Within GGA-PBEsol, Fe7CoPdNi5 (space group P4mm) (-1.5% biaxial strain in the (001) plane, other dimensions held) is found to have a total magnetic moment per atom of 1.59 μB per atom.
Within GGA-PBEsol, MgCd3Hg3Te7 (space group R3m) (under biaxial strain of -1% in the (0001) plane) is found to have a strain energy per atom of 1.675 meV atom⁻¹ and an average in-plane stress (σxx + σyy)/2 (tensile > 0) of -0.739 GPa.
ZrTiN2 (space group C2/m) was studied in LDA, where its density of states N(E) averaged over approximately EF ± 0.4 eV equals 0.387 states/eV per atom.
bcc Mo was studied in GGA-PBE, where its density of states N(E) averaged over approximately EF ± 0.2 eV equals 0.633 states/eV per atom, its average band velocity magnitude at EF equals 7.716 10⁵ m/s, its direction-averaged Drude plasma frequency equals 8.536 eV and its product of resistivity and electron mean free path, averaged over directions equals 6.038 10⁻¹⁶ Ω m². Experimentally, it has a plasma energy of 5.78 eV (from infrared Drude fit, optical). Experimentally, Mo (Im-3m) has a product of resistivity and mean free path of 6.2 10⁻¹⁶ Ω m² (film, 295 K, by Fuchs' model, Fuchs-Sondheimer fit of resistivity against thickness).